First-principles data

Compound; Symmetry; System; Method; Remark; Result; expt.
PdNiAg2; Pmmm, No. 47; +0.8% equibiaxial strain in (010); DFT-PBE; -; "highest spin magnetic moment among all atomic sites 0.443 μ_B; strain energy per atom 0.615 meV/atom; average in-plane stress (tensile positive) 0.728 GPa"; -
CrFeO3; R32, No. 155; -; DFT-PBE; -; highest spin magnetic moment among all atomic sites 3.463 μ_B; -
NiCO3; R-3c, No. 167; +1% equibiaxial strain in (0001); DFT-PBE; -; "highest spin magnetic moment among all atomic sites 1.588 μ_B; strain energy per atom 1.383 meV/atom; average in-plane stress (tensile positive) 2.832 GPa"; NiCO3 (R-3c): ordered moment 1.9 μB (for Ni, at 4.5 K, by neutron diffraction, on a powder)
Li3Ni3TeO8; R-3m, No. 166; -; DFT (r2SCAN); -; highest spin magnetic moment among all atomic sites 1.460 μ_B; -
Na4CuPdF8; P-1, No. 2; +1.2% equibiaxial strain in (001); DFT-PBEsol; -; "highest spin magnetic moment among all atomic sites 0.694 μ_B; strain energy per atom 0.696 meV/atom; average in-plane stress (tensile positive) 0.693 GPa"; -
hexagonal Gd2O3; P-3m1, No. 164; -3% uniaxial deformation along [1-100]; DFT (r2SCAN); -; "highest spin magnetic moment among all atomic sites 6.833 μ_B; strain energy per atom 4.308 meV/atom; uniaxial tensile stress (negative in compression) -3.370 GPa"; -
GdMnO3; R-3c, No. 167; -; DFT-PBE; not the ground state; highest spin magnetic moment among all atomic sites 6.804 μ_B; -
Cd4Mn2Se3Te3; Pm, No. 6; -3.6% equibiaxial strain in (001); DFT-PBE; -; "highest spin magnetic moment among all atomic sites 4.289 μ_B; strain energy per atom 19.07 meV/atom; average in-plane stress (tensile positive) -2.711 GPa"; -
Mn2STe; Pm; -0.75% uniaxial strain along [100]; DFT-PBEsol; -; "highest spin magnetic moment among all atomic sites 3.501 μ_B; strain energy per atom 0.155 meV/atom; uniaxial tensile stress (negative in compression) -0.346 GPa"; -
Ni3SO6; R3; spins ferromagnetic; DFT-PBE; -; highest spin magnetic moment among all atomic sites 1.579 μ_B; -
CuCoMnF6; P-31c, No. 163; -; PBE+U; -; highest spin magnetic moment among all atomic sites 4.610 μ_B; -
VNbAs2Cl2; P2/m, No. 10; +2% equibiaxial strain in (010); DFT-PBEsol; -; "highest spin magnetic moment among all atomic sites 1.450 μ_B; strain energy per atom 4.894 meV/atom; average in-plane stress (tensile positive) 1.962 GPa"; -
Sr4VMo2O12; P-1; -; PBE+U; -; highest spin magnetic moment among all atomic sites 0.990 μ_B; -
MnS; R-3m, No. 166; -; WC+U; -; highest spin magnetic moment among all atomic sites 4.427 μ_B; MnS (α, Fm-3m): ordered moment 5 μB (for Mn, low temperature, neutron diffraction)
MnBi2Te4; R-3m, No. 166; +4.5% uniaxial deformation along [11-20]; PBE+D3(BJ); not the ground state; "highest spin magnetic moment among all atomic sites 4.255 μ_B; strain energy per atom 8.856 meV/atom; uniaxial tensile stress (negative in compression) 2.036 GPa"; unstrained MnBi2Te4 (R-3m): ordered moment 4.04 μB (for Mn, 10 K, neutron powder diffraction)
PbMn2GeO6; P4mm; -; DFT (LDA); -; highest spin magnetic moment among all atomic sites 2.785 μ_B; -